Calculated properties

compound, symmetry, case, experiment, functional, result
monostrontium ruthenate (SrRuO3), No. 74, -, "SrRuO3 (orthorhombic, Pnma): density 6.484 g/cm³", PBEsol, lattice parameter a 5.483 Å; unit cell dimension b 7.775 Å; lattice parameter c 5.585 Å; theoretical density 6.603 g/cm^3; average nearest-neighbor distance 2.072 Å; shortest Sr–neighbor distance in the first coordination shell 2.448 Å
copper indium oxide (CuInO2), No. 99, pressure: 8 GPa, -, PBE, lattice parameter a 3.930 Å; lattice parameter c 2.997 Å; theoretical density 7.548 g/cm^3; average nearest-neighbor distance 2.091 Å; shortest Cu–neighbor distance in the first coordination shell 1.965 Å; longest Cu–neighbour distance in the first coordination sphere 1.965 Å
MoW2O9, No. 123, pressure: 2.5 GPa, -, PBE, lattice parameter a 3.816 Å; lattice parameter c 11.45 Å; theoretical density 6.054 g/cm^3; average nearest-neighbor distance 1.907 Å; shortest O–neighbor distance in the first coordination shell 1.902 Å; longest O–neighbour distance in the first coordination sphere 1.912 Å
ordered GaTe0.5Se0.5, No. 160, -1.5% biaxial strain parallel to (0001), -, PBE+D3(BJ), lattice parameter a 3.880 Å; lattice parameter c 24.56 Å; theoretical density 5.384 g/cm^3; average nearest-neighbor distance 2.507 Å; shortest Se–neighbor distance in the first coordination shell 2.515 Å; longest Se–neighbour distance in the first coordination sphere 2.515 Å
PdSeS, No. 29, +3% [010] uniaxial strain, -, rev-vdW-DF2, lattice parameter a 5.648 Å; lattice parameter c 5.754 Å; theoretical density 5.843 g/cm^3; average nearest-neighbor distance 2.301 Å; shortest Pd–neighbor distance in the first coordination shell 2.351 Å; longest Pd–neighbour distance in the first coordination sphere 2.471 Å
Mg3PSb, No. 156, pressure: 2 GPa, -, PBEsol, lattice parameter a 4.307 Å; lattice parameter c 6.748 Å; theoretical density 3.456 g/cm^3; average nearest-neighbor distance 2.669 Å; shortest Sb–neighbor distance in the first coordination shell 2.731 Å; longest Sb–neighbour distance in the first coordination sphere 3.010 Å
cubic SrTiO3, Pm-3m, +1.2% uniaxial strain along [111], "unstrained SrTiO3 (cubic, Pm-3m): density 5.1 g/cm³ (298 K); unstrained SrTiO3 (perovskite, Pm-3m): a = 3.905 Å (298 K)", LDA, lattice parameter a 3.869 Å; theoretical density 5.260 g/cm^3; average nearest-neighbor distance 2.092 Å; shortest O–neighbor distance in the first coordination shell 1.935 Å; longest O–neighbour distance in the first coordination sphere 1.935 Å; average transverse strain -0.299 %
FeAsCl, No. 31, pressure: 5 GPa, -, PBEsol, lattice parameter a 3.346 Å; unit cell dimension b 5.648 Å; lattice parameter c 4.753 Å; theoretical density 6.144 g/cm^3; average nearest-neighbor distance 2.227 Å; shortest Cl–neighbor distance in the first coordination shell 2.236 Å
ordered Zr0.25Ti0.75Si, No. 6, -2.4% biaxial strain parallel to (100), -, PBE, lattice parameter a 5.166 Å; unit cell dimension b 3.599 Å; lattice parameter c 6.514 Å; theoretical density 4.761 g/cm^3; average nearest-neighbor distance 2.485 Å; shortest Si–neighbor distance in the first coordination shell 2.386 Å
ZrPtAs2Cl2, P2/m, at 6 GPa, -, r2SCAN+D3(BJ), lattice parameter a 5.906 Å; unit cell dimension b 3.652 Å; lattice parameter c 6.330 Å; theoretical density 7.147 g/cm^3; average nearest-neighbor distance 2.462 Å; shortest Cl–neighbor distance in the first coordination shell 2.478 Å
D03 GaFe3, -, FM spin arrangement, GaFe3 (Fm-3m): a = 5.812 Å, PBEsol, lattice parameter a 5.668 Å; theoretical density 8.652 g/cm^3; average nearest-neighbor distance 2.455 Å
FeSr2SO6, No. 225, -, -, PBEsol, lattice parameter a 7.563 Å; theoretical density 5.513 g/cm^3; average nearest-neighbor distance 1.951 Å
ReVMo2S8, No. 25, +3% biaxial strain parallel to (010), -, PBE+D3(BJ), lattice parameter a 3.241 Å; unit cell dimension b 11.57 Å; lattice parameter c 5.605 Å; theoretical density 5.415 g/cm^3; average nearest-neighbor distance 2.385 Å; shortest S–neighbor distance in the first coordination shell 2.362 Å
PbSn4Se5, I4/mmm, -, -, PBEsol, lattice parameter a 4.230 Å; lattice parameter c 29.91 Å; theoretical density 6.683 g/cm^3; average nearest-neighbor distance 2.961 Å
Al2LaRbAs2, No. 6, -, -, PBE, lattice parameter a 5.664 Å; unit cell dimension b 4.115 Å; lattice parameter c 8.846 Å; theoretical density 3.534 g/cm^3; average nearest-neighbor distance 2.805 Å; conventional unit-cell parameter β 102.6 deg
GaAl5N6, P-6m2, -, -, r2SCAN, lattice parameter a 3.295 Å; lattice parameter c 12.69 Å; theoretical density 4.017 g/cm^3; average nearest-neighbor distance 1.903 Å
nickel orthogermanate (Ni2GeO4), No. 227, AFM stacking of FM (001) layers, "Ni2GeO4 (spinel, Fd-3m): a = 8.221 Å", PBEsol, lattice parameter a 8.204 Å; theoretical density 6.112 g/cm^3; average nearest-neighbor distance 1.867 Å
In3Ca2As3, No. 99, -, -, PBEsol, lattice parameter a 4.425 Å; lattice parameter c 9.427 Å; theoretical density 5.841 g/cm^3; average nearest-neighbor distance 2.968 Å
CuP2SbSe6, P-31c, -, -, PBE+D3(BJ), lattice parameter a 6.470 Å; lattice parameter c 12.88 Å; theoretical density 5.128 g/cm^3; average nearest-neighbor distance 2.327 Å; shortest Se–neighbor distance in the first coordination shell 2.215 Å; longest Se–neighbour distance in the first coordination sphere 2.215 Å
LaNi3, R-3m, -, "a = 5.083, c = 25.09 Å (hexagonal)", PBEsol, lattice parameter a 4.967 Å; lattice parameter c 24.63 Å; theoretical density 8.946 g/cm^3; average nearest-neighbor distance 2.553 Å; shortest La–neighbor distance in the first coordination shell 2.857 Å; longest La–neighbour distance in the first coordination sphere 3.404 Å
ScSb3Se4Te2, No. 160, +1% biaxial strain parallel to (0001), -, PBE+D3(BJ), lattice parameter a 4.087 Å; lattice parameter c 57.07 Å; theoretical density 5.921 g/cm^3; average nearest-neighbor distance 2.862 Å; shortest Sb–neighbor distance in the first coordination shell 2.795 Å; longest Sb–neighbour distance in the first coordination sphere 3.057 Å
ScPb2TaO6, Pmm2, +2% biaxial strain in the (001) plane, -, PBEsol, lattice parameter a 4.112 Å; unit cell dimension b 5.884 Å; lattice parameter c 5.750 Å; theoretical density 8.788 g/cm^3; average nearest-neighbor distance 2.086 Å; shortest Pb–neighbor distance in the first coordination shell 2.279 Å
Al2Ga2La3Cl, No. 8, -0.8% [010] uniaxial strain, -, PBEsol, lattice parameter a 11.32 Å; unit cell dimension b 11.45 Å; lattice parameter c 8.086 Å; theoretical density 5.715 g/cm^3; average nearest-neighbor distance 2.770 Å; shortest Cl–neighbor distance in the first coordination shell 2.830 Å
KEuHfWO6, F-43m, at 3 GPa, -, PBEsol, lattice parameter a 7.981 Å; theoretical density 8.483 g/cm^3; average nearest-neighbor distance 2.127 Å; shortest Hf–neighbor distance in the first coordination shell 2.051 Å; longest Hf–neighbour distance in the first coordination sphere 2.051 Å; volumetric strain -1.505 %
α-zirconium, -, pressure: 8 GPa, "Zr (P63/mmc) at ambient pressure: density 6500 kg/m³ (343 K); Zr (α, hcp, P63/mmc) at ambient pressure: a = 3.231, c = 5.148 Å (298 K)", PBEsol, lattice parameter a 3.094 Å; lattice parameter c 5.039 Å; theoretical density 7.254 g/cm^3; average nearest-neighbor distance 3.089 Å; shortest Zr–neighbor distance in the first coordination shell 3.089 Å; longest Zr–neighbour distance in the first coordination sphere 3.094 Å
VNbO4, Pmmm, spins ferromagnetic, -, PBE, lattice parameter a 2.976 Å; unit cell dimension b 6.690 Å; lattice parameter c 6.731 Å; theoretical density 5.151 g/cm^3; average nearest-neighbor distance 1.993 Å
ordered Mg0.25Zn0.75O, No. 156, -1.2% biaxial strain parallel to (0001), -, PBEsol, lattice parameter a 3.212 Å; lattice parameter c 20.99 Å; theoretical density 5.037 g/cm^3; average nearest-neighbor distance 1.965 Å; shortest O–neighbor distance in the first coordination shell 1.952 Å; longest O–neighbour distance in the first coordination sphere 1.977 Å
Sn2ZnCdO6, No. 146, +1% biaxial strain parallel to (0001), -, PBE, lattice parameter a 5.533 Å; lattice parameter c 14.57 Å; theoretical density 6.591 g/cm^3; average nearest-neighbor distance 2.096 Å; shortest Cd–neighbor distance in the first coordination shell 2.241 Å; longest Cd–neighbour distance in the first coordination sphere 2.518 Å
TiZrHfSe6, -, 2D form, -, PBE, lattice parameter a 6.430 Å; average nearest-neighbor distance 2.617 Å; separation of the outermost nuclei along the surface normal 3.131 Å
Al3YLa2O9, No. 65, pressure: 3 GPa, -, PBEsol, lattice parameter a 5.269 Å; unit cell dimension b 15.79 Å; lattice parameter c 3.722 Å; theoretical density 6.346 g/cm^3; average nearest-neighbor distance 2.007 Å; shortest Y–neighbor distance in the first coordination shell 2.572 Å
TaY2AsO8, No. 8, -, -, PBE, lattice parameter a 14.77 Å; unit cell dimension b 3.806 Å; lattice parameter c 5.321 Å; theoretical density 6.247 g/cm^3; average nearest-neighbor distance 1.950 Å; conventional unit-cell parameter β 93.56 deg
AuMnSi, No. 8, -, -, PBE, lattice parameter a 14.11 Å; unit cell dimension b 6.062 Å; lattice parameter c 7.406 Å; conventional unit-cell parameter β 121.0 deg